Within r²SCAN, Hf2FeGa (space group No. 123) (remark: metallic, and in good metals electrons carry most of the heat) is found to have a Pugh's ductility index (B/G) of 2.35, a longitudinal elastic wave velocity (vl) of 4.23 km/s, a transverse sound velocity of 2.21 km/s, a mean sound speed of 2.47 km/s, a θ_Debye of 285 K and a minimum lattice contribution to the thermal conductivity of 0.72 W/mK.
Within r²SCAN, Mg4PtCu2 (space group No. 166) (remark: metallic, and in good metals electrons carry most of the heat) is found to have a Pugh's ductility index (B/G) of 2.05, a longitudinal elastic wave velocity (vl) of 4.47 km/s, a transverse sound velocity of 2.43 km/s, a mean sound speed of 2.71 km/s, a θ_Debye of 313 K and a minimum lattice contribution to the thermal conductivity of 0.78 W/mK.
ZrTi2ZnC (space group No. 123) was studied in r²SCAN (remark: metallic, and in good metals electrons carry most of the heat), where its Pugh's ductility index (B/G) equals 1.42, its longitudinal elastic wave velocity (vl) equals 7.17 km/s, its transverse sound velocity equals 4.32 km/s, its mean sound speed equals 4.77 km/s, its θ_Debye equals 568 K and its minimum lattice contribution to the thermal conductivity equals 1.4 W/mK.
Within r²SCAN, UOs2 (space group No. 194) (remark: metallic, and in good metals electrons carry most of the heat) is found to have a Pugh's ductility index (B/G) of 7.98, a longitudinal elastic wave velocity (vl) of 3.72 km/s, a transverse sound velocity of 1.22 km/s, a mean sound speed of 1.39 km/s, a θ_Debye of 158 K and a minimum lattice contribution to the thermal conductivity of 0.50 W/mK.
Within r²SCAN, Mn3Al (space group Pmmm) (remark: metallic, and in good metals electrons carry most of the heat) is found to have a Pugh's ductility index (B/G) of 1.32, a longitudinal elastic wave velocity (vl) of 5.45 km/s, a transverse sound velocity of 3.34 km/s, a mean sound speed of 3.69 km/s, a θ_Debye of 457 K and a minimum lattice contribution to the thermal conductivity of 1.2 W/mK.
Y4InSe3 (space group I4/mmm) was studied in r2SCAN+rVV10 (remark: metallic, and in good metals electrons carry most of the heat), where its Pugh's ductility index (B/G) equals 1.66, its longitudinal elastic wave velocity (vl) equals 4.78 km/s, its transverse sound velocity equals 2.76 km/s, its mean sound speed equals 3.07 km/s, its θ_Debye equals 311 K and its minimum lattice contribution to the thermal conductivity equals 0.67 W/mK.
Mg7PtGe2 (space group No. 156) was studied in r²SCAN (remark: metallic, and in good metals electrons carry most of the heat), where its Pugh's ductility index (B/G) equals 1.73, its longitudinal elastic wave velocity (vl) equals 5.08 km/s, its transverse sound velocity equals 2.90 km/s, its mean sound speed equals 3.22 km/s, its θ_Debye equals 352 K and its minimum lattice contribution to the thermal conductivity equals 0.81 W/mK.
ZrTi2Rh3 (space group P4/mmm) was studied in r²SCAN (remark: metallic, and in good metals electrons carry most of the heat), where its Pugh's ductility index (B/G) equals 3.34, its longitudinal elastic wave velocity (vl) equals 5.48 km/s, its transverse sound velocity equals 2.54 km/s, its mean sound speed equals 2.86 km/s, its θ_Debye equals 340 K and its minimum lattice contribution to the thermal conductivity equals 0.94 W/mK.
When IrSn4 (P3121) is measured, the Debye temperature is 255 K (single crystal, calorimetric, low-temperature specific heat). Within r²SCAN, PtSn4-type IrSn4 (remark: metallic, and in good metals electrons carry most of the heat) is found to have a Pugh's ductility index (B/G) of 2.03, a longitudinal elastic wave velocity (vl) of 3.80 km/s, a transverse sound velocity of 2.07 km/s, a mean sound speed of 2.31 km/s, a θ_Debye of 241 K and a minimum lattice contribution to the thermal conductivity of 0.54 W/mK.
Within r²SCAN, Sr2Mg3 (space group No. 43) (remark: metallic, and in good metals electrons carry most of the heat) is found to have a Pugh's ductility index (B/G) of 2.23, a longitudinal elastic wave velocity (vl) of 3.92 km/s, a transverse sound velocity of 2.08 km/s, a mean sound speed of 2.32 km/s, a θ_Debye of 210 K and a minimum lattice contribution to the thermal conductivity of 0.42 W/mK.
ordered Hf0.8Zr0.2Co (space group No. 123) was studied in r²SCAN (remark: metallic, and in good metals electrons carry most of the heat), where its Pugh's ductility index (B/G) equals 1.81, its longitudinal elastic wave velocity (vl) equals 4.74 km/s, its transverse sound velocity equals 2.67 km/s, its mean sound speed equals 2.97 km/s, its θ_Debye equals 351 K and its minimum lattice contribution to the thermal conductivity equals 0.88 W/mK.
Within r²SCAN, MnAl2Ge (space group No. 63) (remark: metallic, and in good metals electrons carry most of the heat) is found to have a Pugh's ductility index (B/G) of 1.37, a longitudinal elastic wave velocity (vl) of 6.25 km/s, a transverse sound velocity of 3.81 km/s, a mean sound speed of 4.20 km/s, a θ_Debye of 509 K and a minimum lattice contribution to the thermal conductivity of 1.3 W/mK.
BaPtWO6 (space group P312) was studied in r²SCAN, where its Pugh's ductility index (B/G) equals 2.84, its longitudinal elastic wave velocity (vl) equals 4.45 km/s, its transverse sound velocity equals 2.18 km/s, its mean sound speed equals 2.44 km/s, its θ_Debye equals 293 K and its minimum lattice contribution to the thermal conductivity equals 0.79 W/mK.
Within r²SCAN, Sc6Ni16Ga7 (space group No. 225) (remark: metallic, and in good metals electrons carry most of the heat) is found to have a Pugh's ductility index (B/G) of 2.17, a longitudinal elastic wave velocity (vl) of 5.71 km/s, a transverse sound velocity of 3.05 km/s, a mean sound speed of 3.41 km/s, a θ_Debye of 427 K and a minimum lattice contribution to the thermal conductivity of 1.2 W/mK.
ScNiGa4 (space group No. 63) was studied in r²SCAN (remark: metallic, and in good metals electrons carry most of the heat), where its Pugh's ductility index (B/G) equals 2.06, its longitudinal elastic wave velocity (vl) equals 5.07 km/s, its transverse sound velocity equals 2.75 km/s, its mean sound speed equals 3.07 km/s, its θ_Debye equals 365 K and its minimum lattice contribution to the thermal conductivity equals 0.94 W/mK.
MnPd2F8 (space group C2/c) was studied in r2SCAN+U, where its Pugh's ductility index (B/G) equals 2.10, its longitudinal elastic wave velocity (vl) equals 3.27 km/s, its transverse sound velocity equals 1.76 km/s, its mean sound speed equals 1.97 km/s, its θ_Debye equals 244 K and its minimum lattice contribution to the thermal conductivity equals 0.66 W/mK.